Ruddlesden-Popper MnSr2O4 by PBEsol => maximum site-projected spin moment 2.592 μB; vs measured: ordered moment = 2.42 μB (K2NiF4 type, for Mn, along c, neutron diffraction)
Cd3SSeTe (Imm2) by r2SCAN+D4 => V/N 29.3 Å³ per atom
4H-SiC (#186), uniaxially strained by +3% along [0001], zero transverse strain by GW (G0W0@PBE) => calculated E_g 2.85 eV; vs measured: unstrained SiC (4H polytype, P63mc): band gap = 3.26 eV
Ni3ISn2N (#160), -0.5% [1-100] uniaxial strain by PBEsol => N(E) within ~0.2 eV of E_F 0.466 states/eV per atom, E_strain 0.068 meV per atom, uniaxial stress σ (positive in tension) -0.227 GPa
ordered AlP0.25As0.5Sb0.25 (#25), +2% (001) biaxial strain by PBEsol => E_strain 5.757 meV per atom, mean biaxial stress (tension positive) 1.927 GPa
V2Nb3CN4 (#166) by PET-OMat-S (machine-learned potential) => V/N 10.2 Å³ per atom
ordered W0.25Mo0.75Te2 (#25) by LDA => calculated minimum direct band gap 0.882 eV
SnMgO2 (#99) by GW (G0W0@PBE) => calculated E_g 2.34 eV
AlGa5N6 (#8), -2.4% (001) biaxial strain by PBEsol => E_strain 15.29 meV per atom, mean biaxial stress (tension positive) -9.225 GPa
CuPt-type In0.5Al0.5P, -3.6% (0001) biaxial strain by GLLB-SC => hole effective mass m_h* harmonically averaged over directions 0.312 m₀
As, freestanding sheet, in-plane uniaxial ε = +3%, ⊥ shortest lattice translation by HSE06 => calculated E_g 0.91 eV
BiRuTi2O6 (R3) by PBEsol => N(E) within ~0.2 eV of E_F 0.341 states/eV per atom
ordered In0.5Ga0.5Sb (#46) by PET-MAD-S 1.6 (machine-learned potential) => K_0 44 GPa
AlIn6As4Sb3 (#44), -1% (001) biaxial strain by SevenNet-l3i5+D3(BJ) (machine-learned potential) => E_strain 1.143 meV per atom, mean biaxial stress (tension positive) -0.606 GPa
SnCdO2 (#99) by rev-vdW-DF2 => V/N 17.4 Å³ per atom
CuZrSi2 (#129) by PET-MAD-S 1.6 (machine-learned potential) => heat of formation -0.55 eV/atom
GePb3C3Sn (#25), -0.75% [100] uniaxial strain by PBEsol => N(E) within ~0.2 eV of E_F 0.193 states/eV per atom
2H-GaSb, +0.5% (0001) biaxial strain by r²SCAN (remark: without LO-TO splitting) => highest phonon wavenumber at q = 0 (without LO–TO splitting) 224 cm⁻¹; vs measured: GaSb (F-43m): highest zone-centre phonon = 226 cm⁻¹ (by Raman scattering, on a bulk sample)
CdCoF4 (Cmmm) by PBEsol => θ_D from elastic constants 324.1 K
beta-Ge3N4 (#176) by PBE => lowest zone-center optical phonon frequency (negative if imaginary) 104.6 cm⁻¹
cubic MoC (#225), at 10 GPa by PBE => N(E) within ~0.2 eV of E_F 0.621 states/eV per atom, average Fermi velocity 5.978 10⁵ m/s, enthalpy relative to the NiAs-type phase 131.5 meV per atom
Sn2La3Ca3 (#47), -4.5% biaxial (001) strain at constant perpendicular cell length by PBEsol => N(E) within ~0.2 eV of E_F 0.970 states/eV per atom, E_strain 44.14 meV per atom, mean biaxial stress (tension positive) -5.523 GPa
ordered Hf0.5Zr0.5O2 (#7), +2% [010] uniaxial strain by AM05 => E_strain 4.317 meV per atom, uniaxial stress σ (positive in tension) 6.517 GPa
Al6P5As (#8), fixed Ga6P5As cell by r²SCAN => mean NN distance 2.367 angstrom, average distance from the Al site to its 4 nearest neighbors 2.377 angstrom